ZnUO4 (R-3m); r2SCAN+D4; net magnetic moment μ 0.00 μB/atom
Ta2WCN2 (Amm2); r2SCAN; calculated E_gap 0.00 eV
InTeCl (P3m1); derived from a calculation of effective masses (r2SCAN on HSE06+D3's structure, without spin-orbit coupling); average intralayer effective mass of electrons at the r²SCAN level 0.17 m0
rhombohedral Cl5CuLi4 (R3m); r2SCAN+rVV10; atomic volume 19.7 Å^3/atom
BN (F-43m); HSE06; calculated min. direct gap 10.62 eV [experiment: BN (hexagonal (h-BN), P63/mmc): smallest direct gap 6.45 eV (film, doped, 300 K, photocurrent excitation spectroscopy)]
trigonal AlO6SbSn (P312); r2SCAN; formation energy per atom -2.12 eV per atom
orthorhombic CS3Sc4 (Cmmm); r2SCAN; atomic volume 16.6 Å^3/atom
hexagonal B3FKN3 (P-6); r2SCAN; net magnetic moment μ 0.00 μB/atom
Li10Hf2MoN8 (P21); r2SCAN; average electron effective mass 1.05 m0
orthorhombic CaLi2O4Si (Pmn21); r2SCAN (remark: without LO-TO splitting); highest-frequency Γ mode without LO–TO splitting 954 1/cm
LiPS2 (Cc); r2SCAN; energy above the lowest-energy combination of other phases 98 meV/atom
Sr3ZnSi2O8 (C2/c); r2SCAN; atomic volume 12.8 Å^3/atom
cubic CRh3Y (Pm-3m); r2SCAN; shear modulus of elasticity 82 GPa; E 218 GPa
trigonal Ce2N3Sr (P-3m1); r2SCAN (remark: the magnetic order is undecided); net magnetic moment μ 0.16 μB/atom
defect chalcopyrite In2Te4Zn; r2SCAN+rVV10; calculated E_gap 1.37 eV [experiment: band gap 1.4 eV (indirect, photoconductivity)]
PtUO4 (C2/m); r2SCAN+D4; net magnetic moment μ 0.00 μB/atom
tetragonal BeF3Li (P-421c); r2SCAN+rVV10; ε(0) 3.1
orthorhombic Ag2I4Zn (Pmn21); r2SCAN+rVV10, averaged at 300 K; direction-averaged hole mass 1.32 m0
orthorhombic BiBrCl2 (Immm); r2SCAN+D4; m*_DOS,e 1.64 m0; minimum CB to CB+1 separation ΔE_min around the CBM 2.15 eV; m*_e along the lightest axis 0.06 m0; vertical energy gap from the conduction band edge to the next band up 2.31 eV; hole density-of-states effective mass 3.17 m0; minimum energy spacing between the highest and second-highest valence bands near the band edge 0.35 eV
trigonal Cl2H4Y3 (P-3m1); r2SCAN+rVV10; IP of the freestanding monolayer 4.11 eV; vacuum-level shift from one side of a freestanding layer to the other 0.00 eV; calculated bulk-to-monolayer band-gap widening 0.00 eV; net sheet magnetisation of a free-standing layer 0 μB per nm²; E_exfol 14.1 meV Å⁻²
GeAs2Te4 (R-3m); r2SCAN; mass density 6.07 g/cc; energy above the lowest-energy combination of other phases 47 meV/atom; cohesive energy E_c 2.65 eV per atom [experiment: density 6.26 g/cm³ (trigonal, X-ray density)]
monoclinic O4SbSm (P21/c); r2SCAN; mass density 7.16 g/cc; energy above the lowest-energy combination of other phases -65 meV/atom
orthorhombic B2C2Sc (Pbam); PBEsol, Reuss's bound at 300 K; PBEsol Reuss bulk modulus K_R at room temperature 166.1 GPa
K3LuSi2O7 (P63/mmc); r2SCAN; formation energy per atom -2.94 eV per atom